First-principles data

According to r2SCAN, CsCu3O2 [P-3m1] has an average volume per atom of 21.0 Å³/atom. As measured, it has a volume of 21.65 Å³/atom (diffraction).
According to r2SCAN, tetragonal CaRh2GaSn [#129] has a formation enthalpy of -0.71 eV/atom.